Computed values

| compound | space group | system | functional | remark | volume [A^3/atom] | measured |
|---|---|---|---|---|---|---|
| Fe7Mn2Ca4O17 | P1, No. 1 | - | PBE+U | - | 12.2 | - |
| ZrVSiGe | Pmm2 | - | MACE-MPA-0 (machine-learned potential) | doubtful: it relaxed to a cell whose proportions differ from the given one's by over 8% | 16.8 | - |
| NbAs | I41md | +2.4% biaxial strain in the (001) plane | PBE | - | 18.2 | unstrained NbAs (I41md): volume = 17.39 Å³/atom (diffraction) |
| vacancy-ordered double perovskite SnRb2Cl6 | - | ε_[110] = +3%, uniaxial | AM05 | - | 30.9 | unstrained SnRb2Cl6 (Fm-3m): volume = 28.94 Å³/atom (diffraction) |
| CuAgO | Cmcm, No. 63 | - | SevenNet-0 (machine-learned potential) | doubtful: it relaxed to a cell whose proportions differ from the given one's by over 8% | 14.7 | - |
| cubic perovskite PbCsF3 | - | - | PBE | - | 24.0 | volume = 21.77 Å³/atom (diffraction) |
| Hf2SrBaO6 | P4/mmm, No. 123 | under biaxial strain of +0.8% in the (110) plane | PET-OMat-S+D3(BJ) (machine-learned potential) | - | 14.4 | - |
| Co6HfSiGe5 | P6mm | - | SCAN | - | 12.5 | - |
| MnVAs2 | P-3m1 | - | PBEsol | - | 15.0 | - |
| Si2GeSn | P-4m2, No. 115 | - | r2SCAN | - | 24.2 | - |
| ZrHf3O8 | P-42m, No. 111 | - | BLYP | - | 11.8 | - |
| hexagonal diamond Sn | P63/mmc | - | revPBE | - | 38.1 | Sn (I41/amd): volume = 27.06 Å³/atom (298 K, diffraction) |
| SnGeTe2 | Cm, No. 8 | - | MACE-MPA-0 (machine-learned potential) | - | 30.9 | - |
| SnMgSc2O6 | P-6m2, No. 187 | - | PBE | - | 12.4 | - |
| Bi2TeI | R-3m, No. 166 | - | PBE+D3 | - | 38.5 | - |
| Ni2CaAs2O8 | R-3, No. 148 | - | PBE+U | - | 12.0 | - |